| crystal | space group | system | theory | remark | result | expt. |
|---|---|---|---|---|---|---|
| WS2 | - | sheet | HSE | - | calculated direct band gap 2.478 eV | - |
| intermetallic CoAl₇ | P2/m | (001) in-plane biaxial strain of +3% | r²SCAN | - | density of states within about 0.2 eV of the Fermi energy 0.415 states/eV per atom | - |
| BaGeSi₃O₉ | P-6c2 | - | GGA-PBE | - | E_f -2.64 eV/atom | - |
| Ta2N2PI | Pc | - | GGA-PBE | - | E_f -0.53 eV/atom | - |
| LiLaHfTiO6 | F-43m | at 5 GPa | r²SCAN | - | effective mass of electrons 0.65 m_e | - |
| calcium tantalum tin oxide (Ca₂TaSnO₆) | P4/mmm | at a pressure of 10 GPa | LDA | - | V/N 12.0 A^3/atom | - |
| Ta₂NbAsO₁₀ | Amm2 | - | GGA-PBE | - | V/N 16.4 A^3/atom | - |
| cubic BaZrO3 | Pm-3m | at 4 GPa | MACE-MPA-0 (machine-learned potential) | - | isotropic aggregate V_P 6.897 km/s; transverse wave speed c_T in a polycrystalline solid 3.872 km/s; Θ_D (elastic) 519.7 K | BaZrO3 (Pm-3m) at ambient pressure: Debye temperature = 544 K (from elastic constants, ultrasonic pulse echo) |
| NaCl-type ErAs | - | - | GGA-PBEsol | not the ground state | V/N 23.4 A^3/atom | volume = 23.54 Å³/atom (diffraction) |
| 2H-Ag | - | - | GGA-PBEsol | without LO-TO splitting | maximum zone-center phonon frequency (no LO-TO splitting) 178 cm⁻¹ | - |
| Na₂H₂SbBr | Pm | - | GGA-PBE | doubtful | effective mass of electrons 0.12 m_e | - |
| barium rhodium iron oxide (Ba₃RhFeO₆) | R-3c | - | PBE+U | - | V/N 15.3 A^3/atom | - |